First-principles data

| crystal | symmetry | case | functional | remark | magnetic moment [Bohr magnetons per atom] | measured |
|---|---|---|---|---|---|---|
| VNi | Pm-3m, no. 221 | - | DFT-PBEsol | - | 0.57 | - |
| Cr6FePt5 | Immm, no. 71 | lattice fixed to that of Cr6FeCo5 | DFT-PBEsol | doubtful: a control may not isolate what it is meant to, or may not be quite as described | 0.04 | - |
| CsVAs2O7 | C2, no. 5 | - | LAK | - | 0.18 | - |
| Nb2MnFeIr2Al2 | P-4m2, no. 115 | biaxial ε∥ = +1.5%, (001) plane | DFT-PBEsol | - | 0.11 | - |
| FeRh4ZnSn2 | P4/mmm, no. 123 | - | DFT-r2SCAN | not the ground state | 0.52 | - |
| MnCoAl | I4mm, no. 107 | - | PBEsol+SOC | - | 0.98 | - |
| BaPbMnO4 | I4mm, no. 107 | - | mBJ | - | 0.00 | - |
| KNaPuCl6 | Cm | +2% biaxial strain in the (001) plane | DFT-HSE06 | - | 0.44 | - |
| V3Te4 | C2/m, no. 12 | +4.5% shear deformation between [100] and [010] | DFT-r2SCAN | - | 0.96 | - |
| Pt4PdNi | Cmmm, no. 65 | - | SOGGA | - | 0.22 | - |
| Rb3MnO4 | I-42m, no. 121 | P = 1 GPa | DFT-PBEsol | - | 0.25 | - |
| CeAg3Sb2 | P-3m1 | - | DFT-PBEsol | - | 0.16 | - |
| BaSrScFeO6 | F-43m | on the lattice of BaSrScTiO6 | TASK | - | 0.30 | - |
| KNiRhCl6 | P312, no. 149 | - | N12-SX | - | 0.22 | - |
| CuCoRhF6 | P312 | spins up-up-down | CAM-B3LYP | - | 0.11 | - |
| Hf2CrMn | Fm-3m, no. 225 | -1% uniaxial strain parallel to [111] | DFT-r2SCAN | - | 0.70 | - |
| Fe4Ni5 | I4/mmm, no. 139 | - | WC | - | 1.58 | - |
| RuNi5Cu2 | P-6m2 | - | SOGGA | - | 0.36 | - |
| CaNiO2 | P4/mmm, no. 123 | - | rMS-RPBEl | - | 0.05 | - |
| Fe2InSi | P4/mmm, no. 123 | ferromagnetic order | PBEsol+SOC | - | 0.35 | - |
| PuGe | Pnma, no. 62 | - | HSE12 | - | 2.91 | - |
| Co4Pt5Cd | P4/mmm, no. 123 | lattice fixed to that of Co4Pt5Zn | DFT-HSE06 | - | 1.00 | - |
| CoPt3Pd4 | C2/m, no. 12 | lattice fixed to that of CoPt3Ni4 | DFT-r2SCAN | - | 0.48 | - |
| UAu2 | P6/mmm, no. 191 | - | DFT-PBEsol | not the ground state | 0.72 | - |
| cubic perovskite SrFeO3 | Pm-3m | - | DFT-PBEsol | - | 0.69 | saturation moment per atom 0.7 μB (in a saturating field, 4 K, pulsed-field magnetization along [111]) |
| Co2AlCu | P4mm, no. 99 | - | HISS | - | 0.92 | - |
| Fe3GaN | Cmcm | - | DFT-r2SCAN | - | 1.34 | - |
| DyGaH4F2 | I4/mmm, no. 139 | - | B3PW91 | - | 0.62 | - |
| AgCrF5 | Immm | spins ferromagnetic | OFR2 | - | 0.29 | - |
| CoPt3Cu4 | C2/m, no. 12 | - | DFT-PBEsol | - | 0.23 | - |
| Co2Pt2PdNi | P4mm, no. 99 | biaxial ε∥ = +0.75%, (001) plane | mBEEF | - | 1.02 | - |
| Zr2CrMnCo2 | Cmcm, no. 63 | biaxial ε∥ = +1.5%, (100) plane | DFT-HSE06 | doubtful: it relaxed to a cell whose proportions differ from the given one's by over 8% | 1.52 | - |